DFT results

Calculations on SrMg2Ni (Cmcm) with PET-OMat-S (machine-learned potential) yield a lowest optical phonon at the zone centre (negative if imaginary) of 52.64 cm⁻¹.

Calculations on Rh$_{2}$Al$_{2}$Si (P$\bar{3}$m1) with GGA-PBEsol yield a bulk modulus of 180 GPa.

With r²SCAN+rVV10, we obtain for Ca$_{3}$Ag$_{2}$Sn$_{2}$Sb$_{4}$ (P$\bar{3}$m1) an energy of formation of -0.6 eV/atom.

With HSE, we obtain for Pb$_{2}$STe (R3m) (ordered R3m structure with 38% unlike-atom pairs) an energy of formation of -0.5 eV/atom.

With rMS-RPBEl, we obtain for CoPtNi$_{6}$ (P$\bar{6}$m2) an energy of formation of 0.0 eV/atom.

With r²SCAN, we obtain for Co3Ni3In2 (R3m) a net moment of 0.8 μB/atom.

Calculations on Gd$_{2}$MoO$_{2}$ (I4/mmm) (uniaxially strained by +1% along [001]) with r²SCAN yield a net moment of 3.6 μB/atom.

Experimentally, C8H4N2 (P21/c) at ambient pressure has a volume of 11.77 Å³/atom (293 K, diffraction). Calculations on C$_{8}$H$_{4}$N$_{2}$ (P2$_{1}$/c) (under 2 GPa pressure) with rVV10 yield a volume of 10 Å³/atom.

Calculations on Sr4P2ClI (R-3m) with PET-MAD-S 1.6 (machine-learned potential) yield a volume of 32 Å³/atom.

With r²SCAN+D3(BJ), we obtain for C$_{12}$H$_{10}$Cl$_{2}$HgN$_{2}$O$_{4}$ (P$\bar{1}$) (under 2 GPa pressure) (remark: doubtful) a hole mass (harmonic mean over directions) of 1.815 m_e.

With LDA, we obtain for CaCrCoC2 (I-4m2) (spins up-up-down) a density of states within about 0.4 eV of the Fermi level of 0.696 states/eV per atom.

In experiments on unstrained ZrO2 (monoclinic, P21/c), the smallest direct gap is 5.3 eV (electron energy loss spectroscopy). Calculations on monoclinic ZrO2 (P21/c) (+4.5% shear strain between [010] and [100]) with r²SCAN yield a calculated smallest direct gap of 4.172 eV.